First-principles data

With r2SCAN+D3, we obtain for perovskite YFO a ΔH_f of -2.85 eV per atom.
Calculations on GdPd₃ [Pm3̄m] with r2SCAN+rVV10 yield a cohesive energy of 5.26 eV per atom.
Calculations on Ag₁₁KO₁₆V₄ [Pbca] with revPBE+D3 yield a ΔH_f of -1.07 eV per atom.
Calculations on pyrochlore neodymium zirconium oxide with vdW-DF2 yield a ΔH_f of -3.83 eV per atom. Measurements on Nd2Zr2O7 (Fd-3m) find a formation enthalpy of -4122 kJ/mol, or -3.8835 eV/atom (298 K).
Calculations on HfRh₃ [Pm3̄m] with r2SCAN+D4 yield a mean atomic volume of 14.9 Å^3/atom. When it is measured, the volume is 14.96 Å³/atom (diffraction).
Calculations on Al₂₀LaV₂ [Fd3̄m] with r2SCAN yield a mean atomic volume of 16.5 Å^3/atom. Experiment gives Al20LaV2 (Fd-3m) a volume of 16.99 Å³/atom (293 K, diffraction).
With r2SCAN, we obtain for inverse Heusler Fe2CoSi [F-43m] a ΔH_f of -0.32 eV per atom.
With r2SCAN+D3, we obtain for CsCl-type TmCd [Pm-3m] a mean atomic volume of 24.2 Å^3/atom. In the lab, TmCd (Pm-3m) shows a volume of 24.21 Å³/atom (diffraction).
With r2SCAN0, we obtain for green phase Gd-211 a calculated smallest valence-to-conduction band separation at the same k-point of 5.21 eV.
Calculations on γ-CsPbI3 [Pnma] with BEEF-vdW yield a lattice constant a of 9.234 Å, a lattice constant b of 12.803 Å and a lattice parameter c of 8.752 Å. In the lab, CsPbI3 (Pnma) shows a = 8.864, b = 12.484, c = 8.578 Å (295 K, diffraction, on the paper's own axes).
With G₀W₀@HSE06, we obtain for wolframite-type magnesium wolframate (geometry optimized with r2SCAN) a calculated smallest valence-to-conduction band separation at the same k-point of 5.78 eV. Measurements on it find a band gap of 4.06 eV (wolframite, monoclinic).
Calculations on chromium monoboride [Cmcm] with PET-OMat (a learned potential that was trained on PBE), at its own relaxed structure and not DFT's yield a mean atomic volume of 8.3 Å^3/atom. In experiments on it, the volume is 8.55 Å³/atom (diffraction).
With B3LYP, we obtain for full-Heusler Co₂MnSn a ΔH_f of -0.04 eV per atom. In experiments on it, the formation enthalpy is -62.41 kJ/mol (powder, 298 K, high-temperature direct synthesis calorimetry).
With HSE06+D3, we obtain for tetragonal barium metatitanate an elastic constant C33 of 160 GPa, an elastic constant C44 of 107 GPa and an elastic constant C66 of 142 GPa. In the lab, it shows a C33 of 165 GPa (single crystal), a C44 of 56.2 GPa (Brillouin scattering) and a C66 of 113 GPa (tetragonal, single crystal, 298 K, constant electric field).
With PBE+D3, we obtain for pyrite ferrous disulfide a ΔH_f of -0.69 eV per atom. Experimentally, FeS2 (Pa-3) has a formation enthalpy of -178.2 kJ/mol (pyrite, 298 K).
Calculations on rock-salt potassium iodide (cell and ions relaxed in r2SCAN+rVV10) with r2SCAN with spin-orbit coupling, by independent particles and with the shift to HSE06's gap, at 589 nm yield a refractive index of 1.76 and a double refraction of 0.000. Experiment gives it a refractive index of 1.667 (cubic, at 589 nm).
With PBE, we obtain for orthorhombic aluminium tungstate (remark: the highest polar mode's) a TO phonon frequency at Γ of 1017 cm^-1.
Calculations on gray arsenic with HSE06+D3 yield a lattice constant a of 3.728 Å and a lattice parameter c of 10.044 Å. When it is measured, a = 3.76, c = 10.548 Å (α (metallic, rhombohedral), 299 K).
Calculations on K2FeGe3Se8 [P21] with BLYP (remark: it relaxed far from the starting structure) yield a magnetization M of 0.00 Bohr magnetons per atom.
Calculations on Li2In2GeS6 [Cc] with HSE06 yield a lattice constant a of 12.311 Å, a lattice constant b of 7.186 Å, a lattice parameter c of 12.256 Å and a β of 109.96 degrees. In the lab, it shows a = 12.165, b = 7.084, c = 12.131 Å (single crystal, 296 K, single-crystal diffraction, on the paper's own axes).
With revTPSS, we obtain for ilmenite magnesium titanium trioxide a ΔH_f of -3.01 eV per atom. Experiment gives it a formation enthalpy of -375.8 kcal/mol (geikielite).
With HSEsol, we obtain for sodium bromate [P2₁3] a mean atomic volume of 14.6 Å^3/atom. Measurements on it find a volume of 15.09 Å³/atom (diffraction).
Calculations on AlO(OH) [Pmn21] with r2SCAN0 yield a calculated smallest valence-to-conduction band separation at the same k-point of 9.41 eV.
With r2SCAN, we obtain for O'3-sodium nickel dioxide [C2/m] a bulk elastic modulus of 131 GPa. In experiments on it, the bulk modulus is 119.6 GPa (monoclinic Jahn-Teller distorted layered, 290 K, high-pressure neutron powder diffraction).
Calculations on C15 Ni₂Sc with HSE06 yield a magnetization M of 0.03 Bohr magnetons per atom.
With SCAN, we obtain for rock-salt lanthanum monoantimonide [Fm3̄m] a lattice constant a of 6.539 Å. Measurements on it find a = 6.47 Å (rock-salt).
With BLYP, we obtain for Au₂Tm [I4/mmm] a mean atomic volume of 21.9 Å^3/atom. Experiment gives it a volume of 19.69 Å³/atom (diffraction).
With r2SCAN, we obtain for LaTi2Al20 [Fd-3m] a ΔH_f of -0.25 eV per atom.
Calculations on Gd4GaSbS9 [Aea2] with B3LYP yield a calculated smallest valence-to-conduction band separation at the same k-point of 3.55 eV. Experimentally, Gd4GaSbS9 (Aea2) has a band gap of 2.41 eV (orthorhombic).
With HSEsol, we obtain for L10 platinum manganese a spin magnetic moment of Mn of 4.25 μB. Measurements on it find an ordered moment of 4.3 μB (powder, for Mn, 295 K, neutron diffraction).
Calculations on perovskite KCoF3 [Pm-3m] (on the r2SCAN+U structure) with r2SCAN+U with independent particles and G0W0's gap yield a high-frequency dielectric constant ε_∞ of 2.20. Experiment gives it an electronic permittivity of 2.25 (cubic perovskite).
With TASK, we obtain for sphalerite zinc telluride (cell and ions relaxed in r2SCAN+rVV10) a calculated energy gap of 2.63 eV. Measurements on ZnTe (F-43m) find a band gap of 2.25 eV (zinc blende).